Computed values

We ran LDA+U on trigonal H2CoO2 (P-3m1) (biaxial ε_∥ = -0.5%, (0001) plane) and found that its computed E_gap is 0.0 eV.
When triclinic LaBN2 (P-1) (biaxial ε_∥ = -3%, (010) plane) is calculated with DFT-PBEsol, the longest center-to-vertex distance in the La coordination polyhedron is 3.010 Å and the lattice strain perpendicular to the (010) planes is 2.884 %.
We ran DFT-PBE on trigonal WHfTe4 (P3m1) (remark: doubtful: it includes the strain energy of another functional's geometry) and found that its ΔH_f is -0.3 eV/atom.
As measured, WSSe (alloy, P63/mmc) has an optical gap of 1.77 eV (1 layer, micro-photoluminescence peak). We ran PBE0@PBE on WSSe (R3m) and found that its computed lowest direct bandgap is 3.009 eV.